Calculated properties

We ran PBE on the (010) surface of MgZn2O3 (Imm2) (9.7 Å film) and found that its electron affinity χ is 4.48 eV.
We ran PBE on the (0001) surface of Mo3InTe3 (#176) (9.2 Å film) and found that its electron affinity χ is 4.31 eV.
When the (010) surface of orthorhombic lithium indium diselenide (12.6 Å film) is calculated with PBEsol+D3(BJ), the electron affinity χ is 4.21 eV.
When the (110) surface of cubic aluminum phosphide (17.4 Å film) is calculated with r2SCAN, the electron affinity χ is 4.54 eV.
We ran LDA on the (010) surface of Al2AsN (Cm) (7.1 Å film) and found that its electron affinity χ is 4.01 eV.
When CdS (P63mc) is measured, the electron affinity is 4.8 eV (single crystal, photoemission). When the (10-10) surface of wurtzite cadmium sulfide (#186) (10.7 Å film) is calculated with PBE0@PBE, the electron affinity χ is 3.85 eV.
When a 2D sheet of Sn3S2Se4 (#8) (2 layers) is calculated with LDA (remark: doubtful), the electron affinity χ is 5.29 eV.
When the (110) surface of zinc-blende Si0.5Ge0.5 (7.8 Å film, hydrogen-capped) is calculated with LDA, the electron affinity χ is 3.52 eV.
When the (001) surface of BaCO3 (Pnma) (17.7 Å film) is calculated with LDA, the electron affinity χ is 0.74 eV.
When the (11-20) surface of ordered Sc0.25In0.25Al0.5N (#156) (8.3 Å film) is calculated with r2SCAN, the electron affinity χ is 3.14 eV.
Experimentally, Cu2O (cuprite, Pn-3m) has an electron affinity of 3.1 eV (300 K, approximate). When the (111) surface of cuprite cuprous oxide (12.2 Å film) is calculated with r2SCAN, the electron affinity χ is 4.13 eV.
When the (010) surface of ordered Ga0.5Al0.5As0.5P0.5 (#8) (17.7 Å film) is calculated with PBEsol, the electron affinity χ is 4.41 eV.
When a 2D sheet of rhombohedral chromium(III) chloride (#148) (1 layer) is calculated with vdW-DF-cx, the electron affinity χ is 4.71 eV.
We ran PBE on the (11-20) surface of Al3PAsSb (#156) (6.2 Å film) and found that its electron affinity χ is 4.98 eV.
We ran PBEsol on the (110) surface of ordered Zr0.5Ti0.5O2 (#12) (11.0 Å film) and found that its electron affinity χ is 3.82 eV.
We ran HSE06@PBE on the (110) surface of rock-salt magnesium sulfide (5.5 Å film) and found that its electron affinity χ is 3.60 eV.
When the (11-20) surface of InGaAsSb (R3m) (4.4 Å film) is calculated with LDA, the electron affinity χ is 3.88 eV.
When a 2D sheet of ordered InSe0.5S0.5 (#160) (2 layers) is calculated with HSE06@PBE (remark: doubtful), the electron affinity χ is 4.65 eV.
We ran PBE on a 2D sheet of ordered Sb2S1.5Te1.5 and found that its electron affinity χ is 4.69 eV.
We ran PBEsol on the (010) surface of NbVO5 (Cm) (9.3 Å film) and found that its electron affinity χ is 5.04 eV.
When the (100) surface of Mg2ZnO3 (#12) (6.4 Å film) is calculated with PBE, the electron affinity χ is 2.88 eV.
When a 2D sheet of HfPt2S6 is calculated with PW91, the electron affinity χ is 4.66 eV.
Measurements on SnS2 (P-3m1) find an electron affinity of 4.24 eV. When a 2D sheet of 2H-tin disulfide (2 layers) is calculated with HSE06, the electron affinity χ is 4.96 eV.
We ran LDA+U on the (001) surface of TiGe2O6 (#5) (17.6 Å film) and found that its electron affinity χ is 4.61 eV.